DFT results

Q: What does PET-OMAD-S (machine-learned potential) give for SiTi₅ (Cmmm)?
A: The atomic volume is 15.6 Å³ per atom.

Task: estimate the GGA-PBEsol result for Cl₂FHKV (Pmmm).
Answer: atomic volume 18.7 Å³ per atom

Q: What does LDA give for Ag₃F₂Se (Immm)?
A: The atomic volume is 15.7 Å³ per atom.

Task: estimate the GGA-PBEsol result for Nb₅TaW (Cm).
Answer: atomic volume 17.2 Å³ per atom

Q: What does PET-OMat-S (machine-learned potential) give for Hf₃Mo₂N₈Ti₃ (P2/m)?
A: The atomic volume is 10.6 Å³ per atom.

Task: estimate the rev-vdW-DF2 result for Hf₂S₂SeTe (Pm).
Answer: atomic volume 24.9 Å³ per atom

Task: estimate the rev-vdW-DF2 result for ZrSnSe4 (P2/m).
Answer: atomic volume 25.9 Å³ per atom

Task: estimate the PET-OMat-S (machine-learned potential) result for Al₃MnS₈Zn₂ (R-3m).
Answer: atomic volume 18.2 Å³ per atom

Task: estimate the GGA-PBEsol result for Al₃Fe₂Mn (P4/mmm).
Answer: atomic volume 11.8 Å³ per atom

Task: estimate the r2SCAN+D3(BJ)-ATM result for hcp Al (P63/mmc).
Answer: atomic volume 15.8 Å³ per atom
Measurements on Al (Fm-3m) find a volume of 16.41 Å³/atom (diffraction).

Q: What does PET-OMAD-S+D3(BJ) (machine-learned potential) give for ordered Cs₀.₅Na₂.₅As (P3m1)?
A: The atomic volume is 27.4 Å³ per atom.

Task: estimate the PET-OMAD-S (machine-learned potential) result for Cu₂Ti (Cmcm).
Answer: atomic volume 12.8 Å³ per atom

Task: estimate the PET-OMat-S (machine-learned potential) result for Sc3MnC3 (Cmcm).
Answer: atomic volume 13.1 Å³ per atom

Q: What does PET-MAD-S 1.6 (machine-learned potential) give for AsPt (P6₃/mmc)?
A: The atomic volume is 17.7 Å³ per atom.

Q: What does r²SCAN give for GeRh₄Sc₂Zn (C2/m)?
A: The atomic volume is 14.7 Å³ per atom.

Q: What does PET-MAD-S 1.6 (machine-learned potential) give for C₈La (P6/mmm)?
A: The atomic volume is 11.3 Å³ per atom.

Task: estimate the GGA-PBEsol result for CoPTi (Pnma).
Answer: atomic volume 11.8 Å³ per atom

Q: What does rVV10 give for Cl₂CrI (Cmcm) (remark: not the ground state)?
A: The atomic volume is 28.1 Å³ per atom.

Q: What does r2SCAN+rVV10 give for CoGe₂Ti₂ (P4/mbm)?
A: The atomic volume is 14.5 Å³ per atom.

Task: estimate the r2SCAN+D3(BJ) result for S₄SnZr (C2/c).
Answer: atomic volume 23.1 Å³ per atom

Q: What does rSCAN give for GeHgMgP₄Pb (I-4)?
A: The atomic volume is 24.5 Å³ per atom.

Task: estimate the r²SCAN result for Zr8Au (I4/mmm).
Answer: atomic volume 22.3 Å³ per atom

Task: estimate the r²SCAN result for Co₅IrNb₂ (I4/mmm).
Answer: atomic volume 12.3 Å³ per atom

Q: What does PET-OMat-S (machine-learned potential) give for F₆MoV (R-3)?
A: The atomic volume is 14.7 Å³ per atom.